Calculated properties

Q: What does optB88-vdW give for TaTiMo (P3m1) (at the lattice parameters of TaWMo)?
A: The density of states within about 0.2 eV of the Fermi level is 1.187 states/eV per atom.

In the lab, unstrained Pt (Fm-3m) shows a plasma energy of 6.6 eV (300 K, infrared Drude fit).
Q: What does DFT (LDA) give for Pt (under uniaxial strain of -2.4% in the [110] direction, other dimensions fixed)?
A: The density of states within about 0.2 eV of the Fermi level is 1.664 states/eV per atom, the mean Fermi velocity is 4.622 10⁵ m/s, the Drude plasma energy (mean over directions) is 9.321 eV, the resistivity times mean free path, ρλ (mean over directions) is 3.351 10⁻¹⁶ Ω m², the energy relative to the unstrained cell is 11.40 meV/atom and the uniaxial stress, positive in tension is -11.53 GPa.

Task: estimate the DFT-r2SCAN result for MgNiBi (F-43m) (at the lattice parameters of MgNiSb).
Answer: density of states within about 0.2 eV of the Fermi level 0.423 states/eV per atom, mean Fermi velocity 7.702 10⁵ m/s and largest spin moment on one atom 0.000 μB

Q: What does DFT (LDA) give for Heusler ScPd2In (Fm-3m)?
A: The density of states within about 0.2 eV of the Fermi level is 0.488 states/eV per atom and the mean Fermi velocity is 6.415 10⁵ m/s.

Q: What does LDA (VWN) give for AuGa2 (Fm-3m) ((001) biaxial strain, ε = -1.5%)?
A: The density of states within about 0.2 eV of the Fermi level is 0.309 states/eV per atom and the mean Fermi velocity is 11.06 10⁵ m/s.

Task: estimate the DFT-PBEsol result for W2VN3 (P-6m2) (on the lattice of Nb2VN3).
Answer: density of states within about 0.2 eV of the Fermi level 0.516 states/eV per atom, Drude plasma energy (mean over directions) 5.808 eV, Drude plasma energy (in the basal plane) 5.751 eV, Drude plasma energy (along c) 5.921 eV, resistivity times mean free path, ρλ (mean over directions) 7.375 10⁻¹⁶ Ω m² and resistivity times mean free path, ρλ (in the basal plane) 7.556 10⁻¹⁶ Ω m²

Q: What does DFT (LDA) give for MgAgAs-type LuAuSn?
A: The density of states within about 0.2 eV of the Fermi level is 0.066 states/eV per atom.

Task: estimate the DFT-PBEsol result for sudburyite (PdSb) ((0001) biaxial strain, ε = +1%).
Answer: density of states within about 0.2 eV of the Fermi level 0.467 states/eV per atom, mean Fermi velocity 7.794 10⁵ m/s, Drude plasma energy (mean over directions) 6.717 eV, Drude plasma energy (in the basal plane) 6.825 eV, Drude plasma energy (along c) 6.497 eV and resistivity times mean free path, ρλ (mean over directions) 9.866 10⁻¹⁶ Ω m²

Q: What does vdW-DF-cx give for InGaNSb (R3m)?
A: The density of states within about 0.2 eV of the Fermi level is 0.209 states/eV per atom.

Q: What does LAK give for Ta3AlC (Pm-3m)?
A: The density of states within about 0.2 eV of the Fermi level is 1.284 states/eV per atom.

Q: What does LDA (VWN) give for Mo2Al3 (I4/mmm)?
A: The density of states within about 0.2 eV of the Fermi level is 0.557 states/eV per atom.

Task: estimate the DFT-PBE result for LuAuGe (P63mc) (+3% biaxial strain in the (0001) plane).
Answer: density of states within about 0.2 eV of the Fermi level 0.158 states/eV per atom

When ZrB2 (P6/mmm) is measured, the shear modulus is 220 GPa (ceramic), the Young's modulus is 500 GPa (ceramic, 298 K), the C11 is 567.8 GPa (single crystal, 300 K), the C12 is 57 GPa (hexagonal) and the C13 is 120.5 GPa (single crystal, 300 K).
Q: What does DFT (LDA) give for AlB2-type ZrB2 (P6/mmm)?
A: The density of states within about 0.2 eV of the Fermi level is 0.101 states/eV per atom, the shear modulus (Hill average) is 250.5 GPa, the Young's modulus (Hill average) is 569.3 GPa, the elastic constant C11 is 605.1 GPa, the elastic constant C12 is 60.58 GPa and the elastic constant C13 is 137.2 GPa.

Q: What does DFT-PBEsol give for hcp Hf (P63/mmc) (applied [1-100]–[11-20] shear of +4.5%)?
A: The density of states within about 0.2 eV of the Fermi level is 0.849 states/eV per atom, the Drude plasma energy (mean over directions) is 4.240 eV, the resistivity times mean free path, ρλ (mean over directions) is 13.13 10⁻¹⁶ Ω m², the energy relative to the unstrained cell is 7.525 meV/atom and the shear stress is 2.517 GPa.

Q: What does SCAN give for Pt2Si (P-62m)?
A: The density of states within about 0.2 eV of the Fermi level is 0.199 states/eV per atom.

Q: What does WC give for VN (P-62m) (at the lattice parameters of TaN) (remark: doubtful)?
A: The density of states within about 0.2 eV of the Fermi level is 0.414 states/eV per atom.